RPBE run on Cr2GeC MAX phase finished: lattice constant a = 2.971 Å, lattice constant c = 12.109 Å; vs lab value: a = 2.95, c = 12.08 Å (MAX phase)
PBE+U run on alpha-MnS finished: lattice constant a = 5.277 Å; vs lab value: a = 5.22 Å (α, cF8)
PBE run on Tl6SeI4 [P4/mnc, no. 128] finished: lattice constant a = 9.556 Å, lattice constant c = 10.002 Å; vs lab value: a = 9.18, c = 9.68 Å
HSEsol run on dhcp La [P63/mmc, no. 194] finished: lattice constant a = 3.741 Å, lattice constant c = 12.051 Å; vs lab value: a = 3.774, c = 12.171 Å (α, hP4, 298 K)
OFR2 run on gamma'-MoC finished: lattice constant a = 3.008 Å, lattice constant c = 10.632 Å; vs lab value: a = 2.932, c = 10.97 Å (γ', TiP type, probably stabilised by oxygen or other impurities)
r2SCAN+rVV10 run on BaHo2CuO5 [Pnma] finished: lattice constant a = 12.060 Å, lattice constant b = 5.616 Å, lattice constant c = 7.065 Å; vs lab value: a = 12.182, b = 5.663, c = 7.134 Å (diffraction, on the paper's own axes)
vdW-DF3-opt2 run on zinc-blende InSb [F-43m] finished: lattice constant a = 6.573 Å; vs lab value: a = 6.479 Å (cubic)
AM05 run on L21 Ru2VSi finished: lattice constant a = 5.860 Å
revPBE+D3 run on TbB2 [P6/mmm] finished: lattice constant a = 3.261 Å, lattice constant c = 3.873 Å; vs lab value: a = 3.28, c = 3.86 Å (hexagonal)
r2SCAN0 run on Ag2GeS3 [Cmc21, no. 36] finished: lattice constant a = 11.884 Å, lattice constant b = 7.073 Å, lattice constant c = 6.387 Å; vs lab value: a = 11.791, b = 7.079, c = 6.344 Å (diffraction, on the paper's own axes)
r2SCAN+D3 run on pyrite-type MnSe2 (remark: D3 may have made this false) finished: lattice constant a = 6.355 Å; vs lab value: a = 6.43 Å (cubic)
r2SCAN+D4 run on BaTiSi3O9 [P-6c2] finished: lattice constant a = 6.636 Å, lattice constant c = 9.779 Å; vs lab value: a = 6.61, c = 9.72 Å (benitoite)